Simulation summary

PtPdCuGa (space group P4mm); PET-OMAD-S (machine-learned potential); compression modulus: 174 GPa
tetragonal Sn3Np (space group P4/mmm, no. 123), biaxially strained by +1.5% in the (100) plane, cell otherwise fixed; DFT-PBEsol; density of states N(E) averaged over approximately EF ± 0.4 eV: 1.816 states/eV per atom; largest on-site spin moment: 3.720 μB; energy relative to the unstrained structure: 5.427 meV per atom; mean in-plane stress (negative in compression): 2.323 GPa; vs experiment: unstrained Sn3Np (AuCu3 type, Pm-3m): ordered moment = 0.29 μB (for Np, from Mössbauer effect, not neutrons)
monoclinic Cu2SiSe3 (space group Cc, no. 9), +1.5% (010) biaxial strain; DFT-PBEsol (remark: doubtful: the gap is so narrow that the bands may be inverted); me*: 0.06 m_e
cubic tricesium hexafluoroscandate (space group Fm-3m, no. 225); HSE06+SOC; calculated smallest valence-to-conduction band gap at the same k-point: 8.427 eV
MgScCuZn (space group F-43m); DFT-PBEsol; volume: 16 Å^3/atom
WCr2PtN (space group P4/mmm); DFT (LDA) (remark: doubtful: it includes the strain energy of another functional's geometry); heat of formation: -0.4 eV atom⁻¹
orthorhombic Co2FeB (space group Pnma, no. 62), +1.2% (010) biaxial strain; DFT-PBEsol; volume: 9 Å^3/atom
cubic AlMnNb6 (space group Pm-3, no. 200); rMS-RPBEl; calculated band gap Eg: 0.0 eV
orthorhombic W2ZrC2 (space group Immm, no. 71); DFT-PBEsol; density of states N(E) averaged over approximately EF ± 0.2 eV: 0.500 states/eV per atom; Voigt–Reuss–Hill shear modulus: 122.5 GPa; Young's modulus (Voigt–Reuss–Hill average): 310.0 GPa; ν_VRH: 0.265; polycrystalline P-wave velocity: 5.600 km s⁻¹; transverse acoustic velocity vT in polycrystalline form: 3.165 km s⁻¹
Ni3In2Se2 (space group R-3m); DFT (r2SCAN); density of states N(E) averaged over approximately EF ± 0.2 eV: 0.512 states/eV per atom
tetragonal VSc2PO8 (space group I-4m2, no. 119), at 6 gigapascals; DD-r2SCANH; calculated band gap Eg: 5.4 eV; vs experiment: ScV0.5P0.5O4 (alloy, I41/amd) at ambient pressure: band gap = 3.46 eV (295 K, diffuse reflectance)
triclinic C4H5F3O3 (space group P-1, no. 2), at 1.5 gigapascals; HSE06+D3; calculated smallest valence-to-conduction band gap at the same k-point: 6.902 eV
Hf3Rh (space group Cmcm), on the lattice of Ti3Rh; DFT (r2SCAN); compression modulus: 284 GPa
monoclinic As4Se2S3 (space group C2/c, no. 15); DFT (LDA) (remark: doubtful); absorption index k at 589 nm: 1.379
orthorhombic V2CrCN2 (space group Fmmm, no. 69); hybrid DFT (HSE06); density of states N(E) averaged over approximately EF ± 0.4 eV: 0.205 states/eV per atom; spin polarization around the Fermi energy: 11.03 %; largest on-site spin moment: 2.077 μB
orthorhombic Ba3Ge2Si2 (space group Immm, no. 71), at 6 gigapascals; DFT (r2SCAN); longest Si–neighbour distance in the first coordination sphere: 2.409 Å; volume change: -10.75 %